First-principles data

Ga2AlInAs3Sb [Cm, no. 8]
functional: SevenNet-l3i5+D3(BJ) (machine-learned potential)
shear modulus (Hill average): 23.91 GPa
Young's modulus (Hill average): 63.05 GPa
highest zone-centre vibration of the computed cell: 348.2 cm⁻¹
energy of mixing from InGa3As3Sb and InAl3As3Sb in the Cm structure: 11.65 meV/atom
Poisson's ratio (Hill average): 0.318
Vickers hardness (empirical estimate): 3.611 GPa

MgCd2Pb3O6 [Imm2]
functional: r²SCAN+rVV10
density: 7.613 g/cm³
mean distance to the nearest neighbour: 2.180 Å
lattice constant a: 5.828 Å
lattice constant b: 5.828 Å
lattice constant c: 24.83 Å
mean distance from Cd to its 4 nearest neighbours: 2.191 Å

pyrite copper disulfide, Cl atom occupying a S lattice site (Cl(S)), 1 in 16
functional: DFT-PBEsol
density of states within about 0.4 eV of the Fermi level: 0.474 states/eV per atom

InSc2N3 [P-3m1, no. 164], (10-10)-oriented surface, 8.5 Å film
functional: DFT (r2SCAN)
electron affinity: 3.4 eV

L10 CuAu [P4/mmm, no. 123], (110)-oriented surface, 6.2 Å film
functional: EAM (force field)
surface energy: 1.4 J/m²

2H-tantalum disulfide [P6_3/mmc, no. 194], nanosheet, 1 layer
functional: PBE+D3(BJ)
cleavage energy: 0.6 J/m²

GeBiSbTe4 [P21/m], sheet, 2 layers
functional: HSE06@PBE
theoretical smallest direct gap: 0.794 eV
observed: bulk GeBiSbTe4 (trigonal, R-3m): band gap = 0.2 eV

InAl2YN4 [Pmmm, no. 47]
functional: PET-OMAD-S (machine-learned potential)
formation energy: -0.8 eV per atom

ZrVP [Pnma]
functional: PET-MAD-S 1.6 (machine-learned potential)
volume: 15 Å³ per atom
observed: volume = 15.39 Å³/atom (diffraction)

GaInSbP [Cm, no. 8]
functional: DFT (r2SCAN)
theoretical band gap: 0.7 eV

GaSr3N3 [P6_3/m, no. 176], (0001)-oriented surface, 13.4 Å film
functional: DFT-PBEsol
mean distance to the nearest neighbour: 2.183 Å
distance between the film's outermost nuclei: 10.89 Å
shortest distance between two atoms: 1.905 Å

iron phosphorus trisulfide [C2/m, no. 12]
functional: rev-vdW-DF2
lattice constant a: 5.832 Å
lattice constant b: 10.15 Å
lattice constant c: 6.566 Å
density: 3.271 g/cm³
mean distance to the nearest neighbour: 2.130 Å
β of the conventional cell: 107.1 °
observed: a = 5.947, b = 10.3, c = 6.722 Å (monoclinic C2/m layered, diffraction, on the paper's own axes), density = 3.1 g/cm³ (X-ray density, X-ray diffraction)

MnKS2 [C2/c, no. 15], (001)-oriented surface, 9.7 Å film
functional: revPBE
net magnetic moment: 0.6 μB per atom

Al9NbTaTi [Cm, no. 8]
functional: SevenNet-0 (machine-learned potential)
bulk modulus: 119 GPa

BiTaO4 [I41/amd], (110) surface, 8.0 Å film
functional: revPBE
remark: doubtful: it includes the strain energy of another functional's geometry
surface energy: 0.5 J/m²

In2GaAlO6 [R-3]
functional: DFT-PBEsol
hole mass (harmonic mean over directions): 1.426 m_e
shear modulus (Hill average): 86.75 GPa
Young's modulus (Hill average): 220.1 GPa
elastic constant C11: 349.7 GPa
elastic constant C12: 156.0 GPa

Ga5InPAs5 [P3m1, no. 156]
functional: DFT-PBEsol
lattice constant a: 4.024 Å
lattice constant c: 19.78 Å

Mo2As2O [R-3m, no. 166], (0001)-oriented surface, 12.6 Å film
functional: DFT-PBEsol
density of states within about 0.2 eV of the Fermi level: 0.864 states/eV per atom

Al3Ni2Co [Cmmm, no. 65], neutral vacant Ni site (Va(Ni)), 24-atom cell
functional: DFT-PBE
mean outward shift of the defect site's first shell of neighbours: -0.067 Å
largest shift of a host atom: 0.084 Å

Pb2SeTe [R-3m, no. 166], (11-20)-oriented surface, 4.4 Å film
functional: hybrid DFT (HSE06)
ionization potential: 5.1 eV

Al3Co2 [C2/m, no. 12], (100)-oriented surface, 14.8 Å film
functional: DFT-PBEsol
theoretical band gap: 0.0 eV

CsCl-type FeCo
functional: DFT-PBE
net magnetic moment: 2.3 μB per atom
observed: saturation moment per atom = 2.35 μB (CsCl type (B2), atomically ordered)

SnSi5 [P3m1], As substituting for Si (site 2 of 5), 1 in 20
functional: DFT (LDA)
substitution energy: 0.3 eV

TaMoSe3Te [P3m1], N substituting for Se (site 1 of 3), 1 in 12
functional: rev-vdW-DF2
substitution energy: -0.2 eV